{"compound": "Li3Cu5O4", "space_group": "C2", "method": "HSE06", "calculated band-gap energy [eV]": 2.8}
{"compound": "TaRe3S4Te4", "space_group": "R3m", "method": "LDA", "calculated band-gap energy [eV]": 0.0}
{"compound": "Ga5P3AsSb", "space_group": "Cm", "method": "PBEsol", "remark": "doubtful: it relaxed to a cell whose proportions differ from the given one's by over 8%", "calculated band-gap energy [eV]": 0.0}
{"compound": "ordered In0.5Ga0.5P", "space_group": "P3m1", "experiment": "In0.5Ga0.5P (phase not stated): band gap = 1.83 eV (p-type)", "method": "HSE06@PBE", "calculated band-gap energy [eV]": 1.3}
{"compound": "TaNb2CN2", "space_group": "P3m1", "method": "PBEsol", "calculated band-gap energy [eV]": 0.0}
{"compound": "TiZnTe4", "space_group": "P2/m", "method": "HSE03", "calculated band-gap energy [eV]": 0.0}
{"compound": "Ga4Al2SbPAs4", "space_group": "C2", "method": "HSE06@PBE", "calculated band-gap energy [eV]": 1.3}
{"compound": "RuFeS4", "space_group": "P2/m", "system": "+1.5% (010) biaxial strain, out-of-plane dimension fixed", "method": "LDA", "calculated band-gap energy [eV]": 0.6}
{"compound": "GeBiSb3Te7", "space_group": "P3m1", "system": "uniaxial [1-100] strain of -2.4%, laterally clamped", "method": "PBE0@PBE", "remark": "doubtful: the step to a band edge, which was taken from another method's bands, may not hold here", "calculated band-gap energy [eV]": 0.7}
{"compound": "antiperovskite Fe3NiN", "system": "under uniaxial strain of +1.5% in the [110] direction", "method": "BLYP", "calculated band-gap energy [eV]": 0.0}
{"compound": "PdSeS", "space_group": "Pca21", "system": "+3% uniaxial strain along [010]", "experiment": "unstrained PdSeS (alloy, Pbca): band gap = 0.65 eV", "method": "rev-vdW-DF2", "calculated band-gap energy [eV]": 0.0}
{"compound": "GeBi2Se2Te2", "system": "sheet, +2% uniaxial strain in its plane, at right angles to a shortest lattice vector, other dimensions held", "method": "PBE", "calculated band-gap energy [eV]": 0.0}